When lanthanum yttrium oxide (LaYO$_{3}$) (P3m1) (-2% [0001] uniaxial strain) is calculated with MACE-MPA-0 (machine-learned potential), the average volume per atom is 15.0 A^3/atom.
We ran MACE-MPA-0 (machine-learned potential) on In$_{2}$Ca$_{3}$As$_{4}$ (Pnnm) (biaxially strained by -3% in the (010) plane) and found that its average volume per atom is 25.6 A^3/atom.
When AgHf$_{3}$ (Pm$\bar{3}$m) is calculated with PET-OMat-S (machine-learned potential), the average volume per atom is 20.9 A^3/atom.
In experiments on ScB2 (P6/mmm), the volume is 10.08 Å³/atom (diffraction). We ran RPBE on AlB2-type scandium diboride and found that its average volume per atom is 10.2 A^3/atom.
In the lab, unstrained CsO4Cl (F-43m) shows a volume of 21.01 Å³/atom (diffraction). We ran PW91 on cubic CsO$_{4}$Cl (biaxially strained by +2.4% in the (001) plane) and found that its average volume per atom is 21.6 A^3/atom.
When BiGaFe$_{6}$ (P$\bar{6}$m2) is calculated with SevenNet-0 (machine-learned potential), the average volume per atom is 13.9 A^3/atom.
We ran MACE-MPA-0 (machine-learned potential) on SnGeBi4Te8 (C2/m) (-0.75% biaxial strain in the (001) plane) and found that its average volume per atom is 32.7 A^3/atom.
We ran SevenNet-l3i5 (machine-learned potential) on HgKCl$_{3}$ (Pm$\bar{3}$m) and found that its average volume per atom is 30.5 A^3/atom.